DFT results

ordered Ba0.5Sr0.5TiO3 in P4/mmm (with the lattice vectors of BaSrHf2O6) was studied in DFT-HSE06, where its calculated lowest direct bandgap equals 2.968 eV. In the lab, Ba0.5Sr0.5TiO3 (alloy, Pm-3m) shows a smallest direct gap of 3.96 eV (film, optical transmittance).

zinc-blende gallium bismuthide was studied in DFT (LDA), where its average volume per atom equals 31.0 Å³/atom.